Computed values

When Mo3S2Se4 (P3m1) is calculated with PBEsol+DMFT, the largest lasting moment of a d shell in the paramagnet is 0.034 μB and the largest instantaneous moment of a d shell is 1.751 μB.
We ran DFT-HSE06 on Cs2CdSnTeSe3 (Cm) and found that its calculated band gap is 2.51 eV.
We ran PET-MAD-S 1.6 (machine-learned potential) on Pd6Zn2B (Fm-3m) and found that its formation energy is -0.43 eV per atom.
When Co3NbB2 (P6/mmm) is calculated with DFT-HSE06, the volume is 9.6 Å³ per atom.
When ZnCdMgSe2S (P1) (P1 order with 56% unlike pairs) is calculated with DFT-HSE06, the energy relative to the C2 order is -0.148 meV/atom.
We ran HISS on Fe5Mn4Si3 (Imm2) and found that its calculated band gap is 0.00 eV.
When Mg3HfTi2Pt6 (Cmmm) is calculated with MACE-MPA-0 (machine-learned potential) (remark: doubtful: it relaxed to a cell whose proportions differ from the given one's by over 8%), the volume is 16.4 Å³ per atom.
When trigonal Se (P3121) is calculated with rev-vdW-DF2 (remark: doubtful: it relaxed to a cell whose proportions differ from the given one's by over 8%), the volume is 25.2 Å³ per atom. In experiments on it, the volume is 26.10 Å³/atom (diffraction).
When FeRuSr2O6 (C2/m) (+0.5% uniaxial strain along [100]) is calculated with DFT-HSE06, the lattice constant b is 5.525 Å, the lattice constant c is 5.567 Å, the density is 5.903 g/cm³, the mean distance to the nearest neighbour is 2.068 Å, the shortest distance from O to its first shell of neighbours is 1.937 Å and the longest distance from O to its first shell of neighbours is 2.004 Å.
When AgCr2Se4 (Fd-3m) (spins tetrahedral) is calculated with DFT-HSE06, the largest spin moment on one atom is 3.044 μB.
We ran MACE-MPA-0 (machine-learned potential) on CoRh4Mo3 (Cmm2) and found that its formation energy is -0.04 eV per atom.
We ran PET-OMat-S (machine-learned potential) on FeIr4 (C2/m) (-2% biaxial strain in the (001) plane) and found that its energy relative to the unstrained cell is 22.98 meV/atom and its mean in-plane stress, positive in tension is -14.59 GPa.